Crystal & Symmetry & System & Method & Remark & Calculated energy band gap [eV] & experiment \\
\hline
Co3Ge2 & R-3m, #166 & - & PBEsol+DMFT & - & 0.00 & - \\
SrAl2Te4 & P4/nbm, #125 & biaxially strained by -1% in the (110) plane & HSE06 & - & 2.11 & - \\
Al7PAs6 & R3m, #160 & - & HSE06 & - & 2.06 & - \\
MgC2 & P42/mnm & +1% biaxial strain in the (001) plane, other dimensions held & HSE06 & - & 3.85 & - \\
monoclinic yttrium sesquioxide & - & uniaxial strain ε = +1.5% along [100] & DD-RSH-CAM & - & 7.06 & unstrained Y2O3 (Ia-3): band gap = 5.8 eV \\
TaNb3C2Se4 & Cm & - & HSE06+D3(BJ) & - & 0.00 & - \\
Sr2AuAs & R3m & - & HSE06 & - & 0.75 & - \\
KNbO3 (potassium metaniobate) & Amm2, #38 & - & HSE06 & - & 3.43 & - \\
AgGaPH & P3m1, #156 & at the lattice parameters of KGaPH & HSE06 & - & 1.41 & - \\
Ba2SrTe3 & P-3m1, #164 & - & r2SCAN0 & - & 3.24 & - \\
GeAsSe & C2/m & - & vdW-DF3-opt1 & doubtful: the gap is so narrow that the bands may be crossed or inverted & 0.11 & - \\
W2Nb2SSe7 & P3m1, #156 & - & HISS & - & 0.00 & - \\
γ-GaSe & R3m & - & HISS & - & 2.28 & band gap = 2.01 eV (295 K, photoluminescence peak) \\
Sr6Si2N & Fm-3m, #225 & - & LAK & - & 0.00 & - \\
RbKCsTiOF5 & Imm2, #44 & - & HSE06 & - & 6.30 & - \\
AgLa2Y & I-4m2, #119 & - & HSE06 & - & 0.00 & - \\
BaCdPH & P63mc & - & HSE06 & - & 1.67 & - \\
ZrGa2 & Cmcm & - & SOGGA & - & 0.00 & - \\
Ba2Ca3Bi2O2 & P-4m2 & - & HSE06 & - & 1.12 & - \\
KYS2 & R3m, #160 & - & TASK & - & 3.73 & KYS2 (R-3m): optical gap = 4.01 eV (at room temperature, from photoluminescence excitation spectra, on an Eu-doped single crystal) \\
Ba2Al2O5 & I-42m, #121 & - & DD-RSH-CAM & - & 5.99 & - \\
Mg2CdHgTe4 & P3m1, #156 & biaxially strained by -2% in the (0001) plane & DD-r2SCANH & - & 1.55 & - \\
Tl2Ga2Se3Te & R3m, #160 & biaxially strained by +0.8% in the (0001) plane & PBE0+SOC & - & 0.84 & - \\
Cd3STe2 & Cm & - & PBEsol+D3 & doubtful: the gap is so narrow that the bands may be crossed or inverted & 0.14 & - \\
alpha-germanium(II) selenide & Pnma, #62 & uniaxial strain ε = +1% along [010] & sX-LDA & - & 1.18 & unstrained GeSe (orthorhombic, Pnma): band gap = 1.1 eV (indirect) \\
Au2Al2SSe3 & C2, #5 & - & TASK & - & 3.05 & - \\
WPd2Ag & P4/mmm, #123 & - & TPSS & - & 0.00 & - \\
NbRuRhGa & F-43m, #216 & - & HSE06 & - & 0.00 & - \\
Pt2AgGa & I4/mmm, #139 & - & WC & - & 0.00 & - \\
ScRhPtSn & I-4m2 & - & LDA & - & 0.00 & - \\
Cu2InGaS4 & I-4, #82 & uniaxial strain ε = -1.5% along [110] & HSE06 & - & 1.72 & - \\
TaIrSn & F-43m, #216 & - & PBEsol & - & 0.94 & optical gap = 2.4 eV (diffuse reflectance) \\